[r2SCAN] orthorhombic RuNiKF7 (space group Imma) (remark: the magnetic order is undecided): maximum on-site magnetic moment = 1.69 Bohr magnetons, net magnetization = 0.00 T, energetic preference for ferromagnetism over the lowest-lying alternative ordering = -3 meV per magnetic atom
[r2SCAN] tetragonal ZnPdMn4 (space group P4/mmm): maximum on-site magnetic moment = 3.87 Bohr magnetons, net magnetization = 0.00 T, unsigned degree of spin polarisation at E_F = 0.0 %, energetic preference for ferromagnetism over the lowest-lying alternative ordering = -252 meV per magnetic atom
[r2SCAN+U] tetragonal CoRb2F5 (space group P4/mmm): maximum on-site magnetic moment = 3.10 Bohr magnetons, net magnetization = 0.00 T, energetic preference for ferromagnetism over the lowest-lying alternative ordering = -59 meV per magnetic atom
[r2SCAN] orthorhombic U2PaB3N3 (space group Cmcm): maximum on-site magnetic moment = 1.56 Bohr magnetons, net magnetization = 0.00 T, unsigned degree of spin polarisation at E_F = 0.0 %, energetic preference for ferromagnetism over the lowest-lying alternative ordering = -35 meV per magnetic atom
[r2SCAN] EuPtGe3 (space group I4mm): maximum on-site magnetic moment = 6.81 Bohr magnetons, net magnetization = 0.00 T, unsigned degree of spin polarisation at E_F = 0.0 %, energetic preference for ferromagnetism over the lowest-lying alternative ordering = -3 meV per magnetic atom [expt.: saturation moment per atom 1.3 μB (BaNiSn3-type tetragonal, single crystal, in a saturating field, 1.85 K, magnetisation)]
[r2SCAN] monoclinic PdCuBa2O4 (space group C2/m): maximum on-site magnetic moment = 0.58 Bohr magnetons, net magnetization = 0.00 T, energetic preference for ferromagnetism over the lowest-lying alternative ordering = -4 meV per magnetic atom
[r2SCAN] hexagonal BeEu2Ge3 (space group P6/mmm): maximum on-site magnetic moment = 6.83 Bohr magnetons, net magnetization = 0.00 T, unsigned degree of spin polarisation at E_F = 0.0 %, energetic preference for ferromagnetism over the lowest-lying alternative ordering = -6 meV per magnetic atom
[r2SCAN] tetragonal OsCrSr2O5 (space group I4mm): maximum on-site magnetic moment = 2.16 Bohr magnetons, net magnetization = 0.00 T, unsigned degree of spin polarisation at E_F = 100 %
[r2SCAN+U] cubic Re3FeO12 (space group Fd-3) (remark: the magnetic order is undecided): maximum on-site magnetic moment = 4.05 Bohr magnetons, net magnetization = 0.16 T
[r2SCAN+U] orthorhombic AlMnF5 (space group Cmcm): maximum on-site magnetic moment = 4.19 Bohr magnetons, net magnetization = 0.00 T, energetic preference for ferromagnetism over the lowest-lying alternative ordering = -1 meV per magnetic atom [expt.: AlMnF5 (phase not stated): ordered moment 4.05 μB (for Mn, 1.2 K)]
[HSE06] rhombohedral CrAlLi2O4 (space group R-3m): maximum on-site magnetic moment = 2.40 Bohr magnetons, net magnetization = 0.00 T, energetic preference for ferromagnetism over the lowest-lying alternative ordering = -85 meV per magnetic atom
[r2SCAN] triclinic MoVMnO6 (space group P1): maximum on-site magnetic moment = 3.92 Bohr magnetons, net magnetization = 0.00 T, energetic preference for ferromagnetism over the lowest-lying alternative ordering = -28.5 meV per magnetic atom
[r2SCAN] monoclinic VCa2O3I (space group P21/m): maximum on-site magnetic moment = 1.38 Bohr magnetons, net magnetization = 0.00 T, unsigned degree of spin polarisation at E_F = 0.0 %, energetic preference for ferromagnetism over the lowest-lying alternative ordering = -5.1 meV per magnetic atom
[PBE] NaGdTiO4 (space group P4/nmm): maximum on-site magnetic moment = 6.77 Bohr magnetons, net magnetization = 0.00 T, energetic preference for ferromagnetism over the lowest-lying alternative ordering = -4 meV per magnetic atom
[r2SCAN+D4] rhombohedral MoLi3Cl6 (space group R3m): maximum on-site magnetic moment = 1.79 Bohr magnetons, net magnetization = 0.00 T, energetic preference for ferromagnetism over the lowest-lying alternative ordering = -140 meV per magnetic atom
[r2SCAN+rVV10] Eu2SiO4 (space group P21/m): maximum on-site magnetic moment = 6.76 Bohr magnetons, net magnetization = 1.63 T, energetic preference for ferromagnetism over the lowest-lying alternative ordering = 4 meV per magnetic atom [expt.: Eu2SiO4 (P21/c): ordered moment 6.45 μB (for Eu, saturation magnetization per Eu ion); Eu2SiO4 (orthorhombic, Pnma): saturation moment per atom 1.86 μB (single crystal, 0 K)]
[r2SCAN] orthorhombic Rh3VGe2 (space group Pmn21): maximum on-site magnetic moment = 1.92 Bohr magnetons, net magnetization = 0.00 T, unsigned degree of spin polarisation at E_F = 0.0 %, energetic preference for ferromagnetism over the lowest-lying alternative ordering = -63 meV per magnetic atom
[r2SCAN] monoclinic cerium orthoniobate (remark: the magnetic order is undecided): maximum on-site magnetic moment = 0.94 Bohr magnetons, net magnetization = 0.14 T, energetic preference for ferromagnetism over the lowest-lying alternative ordering = 0.0 meV per magnetic atom
[r2SCANh] monoclinic CuNiO5S (space group C2/c): maximum on-site magnetic moment = 1.70 Bohr magnetons, net magnetization = 0.00 T, energetic preference for ferromagnetism over the lowest-lying alternative ordering = -5 meV per magnetic atom
[PBE] orthorhombic GdRbCs4Se4 (space group Pmmn): maximum on-site magnetic moment = 6.93 Bohr magnetons, net magnetization = 0.16 T, energetic preference for ferromagnetism over the lowest-lying alternative ordering = 0.0 meV per magnetic atom
[r2SCAN+U+rVV10] triclinic V2Lu3Li5O10 (space group P-1): maximum on-site magnetic moment = 1.49 Bohr magnetons, net magnetization = 0.00 T, energetic preference for ferromagnetism over the lowest-lying alternative ordering = -28 meV per magnetic atom
[r2SCAN+U+rVV10] monoclinic MnCl3 (manganic chloride) (space group C2/c) (remark: the magnetic order is undecided): maximum on-site magnetic moment = 3.87 Bohr magnetons, net magnetization = 0.54 T, unsigned degree of spin polarisation at E_F = 100 %, energetic preference for ferromagnetism over the lowest-lying alternative ordering = 2.4 meV per magnetic atom
[r2SCAN+rVV10] rhombohedral Fe2YO4 (space group R-3m): maximum on-site magnetic moment = 3.54 Bohr magnetons, net magnetization = 0.00 T, unsigned degree of spin polarisation at E_F = 0.0 %
[r2SCAN] hexagonal ZrCsCl3 (space group P-6m2): maximum on-site magnetic moment = 0.50 Bohr magnetons, net magnetization = 0.00 T, energetic preference for ferromagnetism over the lowest-lying alternative ordering = -5 meV per magnetic atom